Calculated properties

According to r2SCAN, Sc5In4Ge in P4/mmm has a cell parameter a of 3.209 Å, a c-axis lattice parameter of 21.02 Å, a ρ of 5.803 g cm⁻³, a mean nearest-neighbor separation of 3.063 Å, a distance from germanium to the closest atom in its first coordination shell of 2.902 Å and a first-shell Ge bond distance (max.) of 3.209 Å.

According to HSE06, Mn3CdO4 in Pmmm (remark: not the ground state) has a largest single-site spin moment (m_max) of 4.598 μ_B.

According to HSE06+D3, Hf2SnS5Se in P3m1 (+3% (0001) biaxial strain) has a m_e* of 0.57 m_e.

According to LAK, CsTaAs2O8 in C2/m has a median optical transition energy of 9.893 eV.

According to PBEsol, HgZn6S7 in R3m has a directionally averaged hole effective mass (harmonic mean) of 0.510 m_e.

At the MS-PBEl level, Ca2Al2Te5 in P-3m1 (+1.6% (0001) biaxial strain) shows a calculated bandgap of 0.68 eV.

According to rVV10, GeBi2Sb2S7 in P-3m1 has a B_0 of 41 GPa.

According to HSE06+D3(BJ), SnZrSe2Te2 in C2/m has a formation energy from the elements of -0.74 eV per atom.

At the r2SCAN level, CoRu2Ni3GeSi5 in P4mm shows a cell volume per atom of 12.2 Å^3/atom.

According to HSE06, MgScZn in P4/nmm has a cell volume per atom of 20.2 Å^3/atom.

At the PET-OMAD-S+D3(BJ) (machine-learned potential) level, C18H12 in C2/c shows a cell volume per atom of 8.9 Å^3/atom. In experiments on it, the volume is 9.49 Å³/atom (125 K, diffraction).

At the r2SCAN level, Lu6PtIn2 in P-62m shows a calculated bandgap of 0.00 eV.

According to PBEsol, titanium(III) oxide in Ia-3 has a ρ of 4.567 g cm⁻³, a mean nearest-neighbor separation of 1.997 Å, a cell parameter a of 9.421 Å and a mean distance between the titanium site and the 6 closest atoms of 2.035 Å. Experimentally, Ti2O3 (trigonal, R-3c) has a density of 4.6 g/cm³.

At the LDA level, BeCd5Te6 in P3m1 (+2.4% (11-20) biaxial strain) shows a m_e* of 0.06 m_e.

According to r2SCAN, Ga2BN3 in Imm2 (pressure: 5 GPa) has a cell parameter a of 2.934 Å, a b of 8.835 Å, a c-axis lattice parameter of 4.250 Å, a ρ of 5.797 g cm⁻³, a mean nearest-neighbor separation of 1.695 Å and a distance from nitrogen to the closest atom in its first coordination shell of 1.545 Å.

At the AM05 level, TaTiCo3Cu in R3m shows a mean density of states in a window of roughly ±0.2 eV centred on E_F of 1.264 states/eV per atom.

At the HSE06 level, MgB2SiN4 in I-42m shows a m_e* of 0.41 m_e.

At the AM05 level, PdNi2Al in P4/mmm shows a net spin moment of 0.16 μB per atom.

At the PBEsol level, Zr3CrAl3Si2 in P-62m shows a mean density of states in a window of roughly ±0.2 eV centred on E_F of 0.704 states/eV per atom, a spin polarization near the Fermi level of -22.95 %, a shear modulus (VRH average) of 80.50 GPa, a Young's modulus (Voigt–Reuss–Hill average) of 201.6 GPa, a C11 of 220.8 GPa and a C12 of 81.14 GPa.

At the PBEsol level, Cd3ZnSe2Te2 in R3m (remark: without LO-TO splitting) shows a maximum zone-center phonon frequency (no LO-TO splitting) of 193 1/cm.

At the PBEsol level, RhCuIn3 in I4mm shows a cell volume per atom of 18.0 Å^3/atom.

At the PBEsol+D3 level, carbon dioxide phase III (+2.25% (010) biaxial strain) shows a calculated bandgap of 6.69 eV.

At the SevenNet-l3i5 (machine-learned potential) level, CaRhO in P42/mmc (remark: without LO-TO splitting) shows a maximum zone-center phonon frequency (no LO-TO splitting) of 742 1/cm.

At the PBEsol level, BaSrGa2 in C2 shows a formation energy from the elements of -0.39 eV per atom.